Simulation summary

DFT (r2SCAN) run on Mg4SSe3 (P-6m2), (11-20) surface, 11.1 Å film finished: computed energy band gap = 2.86 eV
RPBE run on PtNiGe₂ (010) (Pmn2₁), slab thickness = 16.7 Å finished: computed energy band gap = 0.00 eV
revPBE run on ordered AlP₀.₅Sb₀.₅ (Cm) finished: computed energy band gap = 0.90 eV
DFT-PBEsol run on ordered ZnTe₀.₂₅S₀.₅Se₀.₂₅ (Pm) finished: computed energy band gap = 0.58 eV
DFT-PBE run on Nb2AsP (Imm2), (100) surface, 10.2 Å film finished: computed energy band gap = 0.00 eV
optB86b-vdW run on HfSnSe₄ (C2/m) finished: computed energy band gap = 0.00 eV
DFT-PBEsol run on TiAu₂ (001) (I4/mmm), slab thickness = 16.9 Å finished: computed energy band gap = 0.00 eV
HSE06@PBE run on wurtzite CdSe (112̄0), slab thickness = 8.6 Å finished: computed energy band gap = 2.37 eV; vs experiment: bulk CdSe (hexagonal, P63mc): band gap 1.74 eV
DFT-PBE run on IrO2 (P42/mnm), (110) surface, 9.6 Å film finished: computed energy band gap = 0.00 eV; vs experiment: bulk IrO2 (rutile, P42/mnm): band gap 0 eV (metallic, no gap)
hybrid DFT (HSE06) run on HfZr₂S₆ (112̄0) (P3̄m1), slab thickness = 9.4 Å finished: computed energy band gap = 1.08 eV
HSE06@PBE run on zinc-blende CdS (110) (F4̄3m), slab thickness = 10.5 Å finished: computed energy band gap = 2.37 eV; vs experiment: bulk CdS (cubic, F-43m): band gap 2.48 eV
PBE0@PBE run on β-Ga₂Se₃ (Cc) finished: computed energy band gap = 2.67 eV; vs experiment: band gap 1.98 eV (β, 300 K, indirect, optical absorption)
r2SCAN+D3(BJ) run on PdNb2S6 (C2/m), sheet, 1 layer finished: computed energy band gap = 0.00 eV
optB88-vdW run on ZrSn₃Se₈ (P3̄m1), two-dimensional crystal, thickness 1 layer finished: computed energy band gap = 0.16 eV
DFT (r2SCAN) run on TiTaSi₄ (010) (P2/c), slab thickness = 8.6 Å finished: computed energy band gap = 0.00 eV
PBE+D3(BJ) run on TiSiS₄ (P4̄m2) finished: computed energy band gap = 0.71 eV
HSE06@PBE run on Si₃N₄, slab cut parallel to the (0001) plane, around 7 angstroms thick, outermost nitrogen swapped out for antimony finished: computed energy band gap = 2.26 eV
HSE06@PBE run on ordered InSbSe₁.₅Te₁.₅ (Cm) finished: computed energy band gap = 0.48 eV
HSE06@PBE run on monoclinic Ga₂O₃ (100), slab thickness = 17.9 Å finished: computed energy band gap = 3.98 eV; vs experiment: bulk Ga2O3 (β, C2/m): optical gap 4.7 eV (single crystal, (100) face, UV transmission)
DFT-PBE run on wurtzite BN finished: computed energy band gap = 5.21 eV; vs experiment: BN (hexagonal, P63/mmc): band gap 6.4 eV (approximate)
DFT-PBEsol run on NiAgAl₂ (112̄0) (R3̄m), slab thickness = 8.4 Å finished: computed energy band gap = 0.00 eV
DFT-PBEsol run on antifluorite K₂Te (111), slab thickness = 14.3 Å finished: computed energy band gap = 2.01 eV
hybrid DFT (HSE06) run on AlP, sheet finished: computed energy band gap = 3.23 eV
hybrid DFT (HSE06) run on In₃GaN₃As (112̄0) (P3m1), slab thickness = 5.4 Å finished: computed energy band gap = 0.64 eV
DFT-PBE run on diamond cubic Si (Fd-3m), (001) surface, 16.3 Å film, hydrogen-capped finished: computed energy band gap = 0.94 eV; vs experiment: bulk Si (cubic, Fd-3m): band gap 1.12 eV (298 K)
revPBE run on CaAl₂PbSi (112̄0) (P3m1), slab thickness = 6.5 Å (remark: doubtful: the gap is so narrow that the bands may be crossed or inverted) finished: computed energy band gap = 0.06 eV
HSE03 run on half-Heusler ZrCoBi finished: computed energy band gap = 1.27 eV
RPBE run on MoGaSi (0001) (P3₂12), slab thickness = 13.2 Å finished: computed energy band gap = 0.00 eV
HSE06@PBE run on InSbSe₃ (R3m), two-dimensional crystal, thickness 1 layer finished: computed energy band gap = 1.16 eV; vs experiment: bulk InSbSe3 (Pnma): band gap 0.92 eV (optical measurement)
DFT-PBEsol run on 2H-CuGaO₂ (101̄0), slab thickness = 10.2 Å finished: computed energy band gap = 0.79 eV; vs experiment: bulk CuGaO2 (delafossite): optical gap 3.6 eV (direct absorption edge)
PBEsol+D3(BJ) run on InGa₂Sb₃ (100) (I4̄m2), slab thickness = 4.4 Å finished: computed energy band gap = 0.83 eV
DFT-PBE run on Fe₂RhCo (001) (Cmcm), slab thickness = 6.2 Å finished: computed energy band gap = 0.00 eV